DFT results

We ran r2SCAN on a (010)-oriented surface of Ni<sub>2</sub>PAs (space group C2/m) (thickness t = 5.2 Å) and found that its DOS within ~0.2 eV of E<sub>F</sub> is 0.617 states/eV per atom.
We ran PBEsol on ZnCd<sub>3</sub>Te<sub>3</sub>Se (space group R3m) and found that its electron effective mass m* is 0.06 m₀.
We ran PET-OMat-S (machine-learned potential) on Al<sub>2</sub>Ga<sub>2</sub>P<sub>3</sub>As (space group Cm) and found that its formation energy per atom is -0.5 eV/atom.
When the (0001) surface of Fe4CoNi2 (space group R-3m) (11.5 Å film) is calculated with PBE, the E<sub>surf</sub> is 2.1 J m-2.
When a (110)-oriented surface of MoSi2-type ZnTi<sub>2</sub> (space group I4/mmm) (thickness t = 8.5 Å) is calculated with PBE, the E<sub>surf</sub> is 1.9 J m-2.
When cadmium incorporated on the indium sublattice in indium(I) bromide (InBr) (space group Cmcm) (1/12 substitution) is calculated with PBEsol, the a-axis lattice constant is 4.560 Å, the b-axis length is 12.04 Å, the lattice parameter c is 4.300 Å, the ⟨d⟩ from the doped site to its 9 NNs is 3.286 Å and the change in average atomic volume is -2.962 %.
When CdSrGeTe<sub>4</sub> (space group P-42m) is calculated with PET-OMat-S+D3(BJ) (machine-learned potential), the VRH shear modulus G is 13.58 GPa, the Young's modulus (Voigt–Reuss–Hill average) is 34.75 GPa, the second-order elastic constant C<sub>11</sub> is 38.02 GPa, the second-order elastic constant C<sub>12</sub> is 19.73 GPa, the second-order elastic constant C<sub>13</sub> is 17.85 GPa and the second-order elastic constant C<sub>33</sub> is 50.70 GPa.
We ran PBE+D3(BJ) on a sheet of gamma-InSe (space group R3m) (3 layers) and found that its calculated VBM–CBM gap is 0.8 eV. Experimentally, InSe (rhombohedral gamma, R3m) has a band gap of 1.34 eV (few layers, 12 nm, photoluminescence).
When a neutral vacancy on the strontium sublattice in RuZrSr<sub>2</sub>O<sub>6</sub> (space group I4/m) (30-site supercell, all Δμ = 0 relative to the elemental phases) is calculated with r2SCAN, the defect formation energy is 5.9 eV.
We ran PBE+D3(BJ) on a (110) film of magnesium oxide (MgO) (around 8 Å in thickness) and found that its EA is 2.6 eV.
When rock-salt cesium chloride (space group Fm-3m) is calculated with SCAN, the calculated minimum vertical band gap is 5.361 eV. In experiments on CsCl (Pm-3m), the band gap is 8.3 eV.
When a (001)-oriented surface of Sn<sub>4</sub>Ni<sub>3</sub> (space group C2/m) (thickness t = 10.0 Å) is calculated with PET-OMat-S (machine-learned potential), the E<sub>surf</sub> is 0.8 J m-2.